BaLa3As3S [P-6m2]; PET-OMat-S (machine-learned potential); lowest zone-center optical phonon frequency (negative if imaginary): 46.83 1/cm
MoZr2N3 [P-3m1]; PET-MAD-S 1.6 (machine-learned potential); lowest zone-center optical phonon frequency (negative if imaginary): 126.1 1/cm
K2ZrMoO6 [P4/mmm]; PBE; lowest zone-center optical phonon frequency (negative if imaginary): -339.7 1/cm
HfSn3O8 [C222], on the lattice of HfTi3O8; PBEsol; lowest zone-center optical phonon frequency (negative if imaginary): -152.3 1/cm; orientationally averaged electronic relative permittivity εr,∞: 3.751; polarization-averaged long-wavelength refractive index: 1.937
YAlO3 [R-3c], +1% uniaxial strain along [0001]; PBEsol; lowest zone-center optical phonon frequency (negative if imaginary): -41.67 1/cm; orientationally averaged electronic relative permittivity εr,∞: 4.278 [experiment: unstrained YAlO3 (orthorhombic distorted perovskite (Pbnm), Pnma): electronic permittivity 3.677 (single crystal, along a, 300 K, spectroscopic ellipsometry)]
K2PtC2 [P-3m1], +4.5% biaxial strain in the (11-20) plane; r²SCAN; lowest zone-center optical phonon frequency (negative if imaginary): 55.83 1/cm
KMoAl2F6 [Fm-3m]; MACE-MPA-0 (machine-learned potential); lowest zone-center optical phonon frequency (negative if imaginary): -116.8 1/cm
InGaAl2N4 [P-42m], at 7.5 GPa; MACE-MPA-0+D3(BJ) (machine-learned potential); lowest zone-center optical phonon frequency (negative if imaginary): 144.4 1/cm